crystal; symmetry; case; method; remark; result; observed
chalcopyrite ZnSnAs2; I-42d; -; PET-OMAD-S (machine-learned potential); -; formation enthalpy -0.1 eV per atom; formation enthalpy = -58.6 kJ/mol
orthorhombic V5 Zr1; No. 65; -; AM05; -; DOS near EF (about ±0.2 eV) 1.734 states/eV per atom; -
monoclinic Ag1 Ca1 Se4 Sr1 Y1; No. 10; +1.6% biaxial strain in the (001) plane; DFT-r2SCAN; -; "maximum distance from Se to its first-shell neighbors 3.102 angstrom; strain along the (001) plane normal -1.460 %"; -
rhombohedral ordered Ga₀.₂Al₀.₈N; No. 160; -; DFT-r2SCAN; -; effective mass of electrons 0.38 m₀; -
HfZr2Cu; P4/mmm; +1.6% biaxial strain in the (001) plane, other dimensions held; DFT-HSE06; -; "DOS near EF (about ±0.2 eV) 0.626 states/eV per atom; average electron speed at the Fermi level 3.059 10⁵ m/s; total energy per atom referenced to zero strain 7.601 meV/atom; mean in-plane stress σ∥ (positive = tensile) 3.534 GPa"; -
monoclinic Br2 Fr1; No. 12; -; DFT-PBEsol; -; formation enthalpy -1.3 eV per atom; -
MnFe2Si; Fm-3m; -; DFT-PBEsol; -; "length of lattice vector a 5.520 angstrom; density 7.691 g/cm3; mean distance to the closest neighbouring atom 2.390 angstrom; minimum first-shell distance around Mn 2.390 angstrom; maximum distance from Mn to its first-shell neighbors 2.390 angstrom"; a = 5.663 Å (L2_1 full Heusler, 300 K, powder XRD)
monoclinic Al1 B1 N2; No. 8; +0.5% biaxial strain in the (100) plane; rev-vdW-DF2; -; V/N 9 Å³ per atom; -
orthorhombic Cd1 Mg2 Se4 Zn1; No. 38; -; DFT-r2SCAN; without LO-TO splitting; highest Γ-point phonon frequency 302 cm-1; -
tetragonal Cd1 S1 Te4 Zn4; No. 82; on the lattice of MgZn4STe4; HISS; -; calculated band gap 2.5 eV; -
Sb2Se2Te; R3m; -2% uniaxial strain along [0001]; HSE06+D3(BJ); -; calculated band gap 0.3 eV; -
tetragonal Ca1 O4 W1; No. 88; +2% uniaxial strain along [001], other dimensions held; MACE-MPA-0 (machine-learned potential); -; "total energy per atom referenced to zero strain 1.772 meV/atom; uniaxial tensile stress (negative in compression) 2.080 GPa"; -
AgH3NBr; P21/m; -; DFT-r2SCAN; -; "length of lattice vector a 4.240 angstrom; b 5.887 angstrom; c-axis length 6.828 angstrom; density 4.019 g/cm3; mean distance to the closest neighbouring atom 1.467 angstrom; cell angle beta (conventional cell) 96.79 °"; a = 4.193, b = 5.873, c = 6.757 Å (100 K, X-ray diffraction, on the paper's own axes)
tetragonal Lu4 Mg1 N2 Ti2 Zn1; No. 139; -; DFT-r2SCAN; without LO-TO splitting; highest Γ-point phonon frequency 506 cm-1; -
tetragonal ordered Ta₂Al₀.₅Ga₀.₅; No. 97; -; rev-vdW-DF2; -; V/N 17 Å³ per atom; -
scheelite-type PbWO₄; -; -; DFT-r2SCAN; without LO-TO splitting; highest Γ-point phonon frequency 918 cm-1; highest zone-centre phonon = 905 cm⁻¹ (scheelite, single crystal, Raman, Ag mode)
CuAl2-type Fe₂B; -; at 8 GPa; DFT-HSE06; -; "DOS near EF (about ±0.2 eV) 0.234 states/eV per atom; spin polarization near EF 0.17 %; largest atomic spin magnetic moment 2.784 Bohr magnetons"; Fe2B (tetragonal CuAl2-type, I4/mcm) at ambient pressure: ordered moment = 1.9 μB (for Fe)
rhombohedral As3 Ga1 In3 P1; No. 160; -; DFT (LDA); doubtful: it includes the strain energy of another functional's geometry; formation enthalpy -0.2 eV per atom; -
monoclinic Co2 Cu5 Ni1; No. 10; -; DFT-PBEsol; -; "mean interatomic distance between nickel and its 12 nearest neighbouring atoms 2.489 angstrom; mean interatomic distance between copper and its 12 nearest neighbouring atoms 2.492 angstrom"; -
Hg2SSe; I-42d; -; DFT (LDA); -; V/N 27 Å³ per atom; -
orthorhombic Ni2 Sc2 Si1; No. 71; -; DFT (LDA); -; V/N 15 Å³ per atom; -
rhombohedral Ge3 S2 Se3 Sn2; No. 160; -2.25% uniaxial strain along [0001]; DFT-PBEsol; doubtful: it relaxed to a cell whose proportions differ from the given one's by over 8%; V/N 22 Å³ per atom; -
hexagonal P1 Ti1 V1; No. 189; -; DFT-HSE06; -; calculated band gap 0.0 eV; -
orthorhombic Al2 Bi1 Ga2 P2 Sb1; No. 25; -; DFT-PBEsol; -; bulk modulus B 62 GPa; -
tetragonal Pb1 S4 Si1; No. 82; on the lattice of GeSiS4; DFT (LDA); -; calculated minimum direct band gap 0.811 eV; -
cubic Al8 Co1 Ni3; No. 221; -; DFT-PBEsol; -; bulk modulus B 122 GPa; -
orthorhombic S1 Te2 Zn3; No. 44; -; PET-OMAD-S (machine-learned potential); -; bulk modulus B 55 GPa; -
tetragonal Al1 Br5 Cs2; No. 123; -; DFT-HSE06; -; formation enthalpy -1.7 eV per atom; -
tetragonal Cr5 V3; No. 123; -; DFT-r2SCAN; -; formation enthalpy 0.1 eV per atom; -
hexagonal Ag1 Ga1 Sc1; No. 187; -; DFT-HSE06; without LO-TO splitting; highest Γ-point phonon frequency 212 cm-1; -
orthorhombic Fr1 H1 Pd1; No. 63; -; BEEF-vdW; -; "GH 5.17 GPa; Hill-averaged Young's modulus 13.84 GPa; Poisson's ratio (Hill) 0.339; polycrystalline longitudinal sound velocity 1.867 km/s; S-wave velocity of the polycrystalline material 0.920 km/s"; -
monoclinic Ba1 O6 Ta2; No. 12; -; DFT-PBEsol; -; formation enthalpy -3.0 eV per atom; -